PBE run on Ag₃Sb (space group Pm3̄m) finished: average volume per atom = 19.8 Å³/atom [experimental value: Ag3Sb (Pmm2): volume = 18.93 Å³/atom (diffraction)]